Simulation summary

LiNiSi2 (Fm-3m) / DFT (r2SCAN) / calculated band gap: 0.00 eV
dichlorotrisulfane (C2) / r2SCAN+rVV10 / calculated band gap: 1.73 eV
Bi2O2(TeO3) (Aem2) / G0W0 with spin-orbit coupling / calculated band gap: 3.53 eV [expt.: band gap 3.21 eV]
CsVO3 (Pbcm) / r2SCAN+rVV10 / calculated band gap: 3.48 eV [expt.: optical gap 3.4 eV (approximate absorption edge)]
lead molybdenum oxide (Cmcm) / DFT (r2SCAN) / calculated band gap: 3.61 eV
Ba4ZnTiTa2O12 (P4/mmm) / GW (G0W0@r2SCAN) / calculated band gap: 3.47 eV
KYO(CO3) (P-6m2) / DFT (r2SCAN) / calculated band gap: 4.37 eV
SrGa3Ge (I4mm) / DFT (r2SCAN) / calculated band gap: 0.00 eV
CaMg4Pb2Ge (Amm2) / DFT (r2SCAN) / calculated band gap: 0.00 eV
GeNb3Te3 (P63/m) / r2SCAN+rVV10 / calculated band gap: 0.00 eV
RbMgSF (Cmcm) / hybrid DFT (HSE06) / calculated band gap: 3.81 eV
Ba2ZnO2Br2 (C2/m) / an optimally tuned hybrid with spin-orbit coupling / calculated band gap: 6.11 eV
Mg2PoI2 (R-3m) / DD-RSH-CAM with spin-orbit coupling / calculated band gap: 1.31 eV
NiCo2MnO6 (R3) / r2SCAN+U / calculated band gap: 1.50 eV
NbMoSe (P4/nmm) / r2SCAN+D4 / calculated band gap: 0.00 eV
Lu3Al5C6 (P31m) / hybrid DFT (HSE06) / calculated band gap: 1.23 eV
CsTlO(CO3) (P-6) / DFT (r2SCAN) / calculated band gap: 0.99 eV
rubidium auride (P63/mmc) / DFT (r2SCAN) / calculated band gap: 0.00 eV
MgTiCl6 (R-3) / r2SCAN+rVV10 / calculated band gap: 2.12 eV
Sc2Ge2O7 (Fd-3m) / DD-r2SCANH with spin-orbit coupling / calculated band gap: 6.49 eV
SnSb2Te (R3m) / DFT (r2SCAN) / calculated band gap: 0.00 eV
Ta3RhH (Ama2) / r2SCAN+rVV10 / calculated band gap: 0.00 eV
ThTiO4 (I41/a), start: r²SCAN / GW (G0W0@r2SCAN) / calculated band gap: 5.88 eV
disodium tin trioxide (C2/m) / hybrid DFT (HSE06) / calculated band gap: 4.46 eV [expt.: Na2SnO3 (C2/c): band gap 4.2 eV (powder, diffuse reflectance at room temperature)]